{"compound": "SnSi2O6", "space_group": "C2", "system": "-2% uniaxial strain along [001]", "method": "rigid-ion Morse (force field)", "energy relative to the unstrained cell [meV/atom]": 1.028, "uniaxial stress, positive in tension [GPa]": -1.105}
{"compound": "BN", "space_group": "Fmm2", "system": "-1.2% equibiaxial strain in (010)", "method": "GFN1-xTB (tight binding)", "volume [Å³/atom]": 9.1, "experimental value": "unstrained BN (F-43m): volume = 5.91 Å³/atom (diffraction)"}
{"compound": "InGaO3", "space_group": "R3c", "method": "PBE+D3", "remark": "doubtful: it includes the strain energy of another functional's geometry", "formation energy [eV/atom]": -1.70}
{"compound": "rock-salt NiO", "system": "+1.6% equibiaxial strain in (110)", "method": "LDA", "remark": "not the ground state", "density of states within about 0.2 eV of the Fermi level [states/eV per atom]": 1.015, "mean Fermi velocity [10⁵ m/s]": 3.927, "largest spin moment on one atom [μB]": 0.000, "experimental value": "unstrained NiO (rock salt, Fm-3m): ordered moment = 1.8 μB (for Ni, approximate)"}
{"compound": "MgCd2ZnSe4", "space_group": "Imm2", "method": "revPBE", "remark": "doubtful: it includes the strain energy of another functional's geometry", "energy relative to the Amm2 order [meV/atom]": 4.911}
{"compound": "hexagonal GeSb2Te4", "space_group": "R-3m", "method": "B3LYP", "theoretical smallest direct gap [eV]": 1.017}
{"compound": "FePd", "space_group": "R-3m", "system": "-3% equibiaxial strain in (10-10)", "method": "MEAM (force field)", "volume [Å³/atom]": 13.3}
{"compound": "Sr2HfTiO6", "space_group": "Pmm2", "system": "uniaxial strain ε = +1.5% along [100]", "method": "revPBE", "remark": "doubtful", "hole mass (harmonic mean over directions) [m_e]": 1.354}
{"compound": "TiW", "space_group": "Cmmm", "method": "r2SCAN+rVV10", "density of states at the Fermi level [states/eV per atom]": 1.380, "mean Fermi velocity [10⁵ m/s]": 4.133}
{"compound": "La4PbSb2", "space_group": "I-42d", "system": "+2.4% biaxial strain in the (001) plane", "method": "PBE", "energy relative to the unstrained cell [meV/atom]": 10.97, "mean in-plane stress, positive in tension [GPa]": 2.005}
{"compound": "In2GaAlSe6", "space_group": "Cm", "method": "PBEsol", "volume [Å³/atom]": 24.2}
{"compound": "fcc Cd", "method": "PBEsol", "volume [Å³/atom]": 20.7, "experimental value": "Cd (P63/mmc): volume = 21.59 Å³/atom (diffraction)"}
{"compound": "CoCuAl", "space_group": "F-43m", "method": "PBEsol", "remark": "without LO-TO splitting", "highest zone-center phonon frequency [cm-1]": 313}
{"compound": "MnFePtCo5", "space_group": "Pmmm", "system": "uniaxial strain ε = -2.4% along [001]", "method": "LDA", "net magnetic moment [μB/atom]": 1.09}
{"compound": "Mg3CdZn4O8", "space_group": "Pm", "system": "uniaxial strain ∥ [001]: +2%, transverse dimensions constant", "method": "PBE+D4", "theoretical smallest direct gap [eV]": 0.839}
{"compound": "Na2Zn", "space_group": "I4/mcm", "method": "PBE", "remark": "doubtful; without LO-TO splitting", "highest zone-center phonon frequency [cm-1]": 153}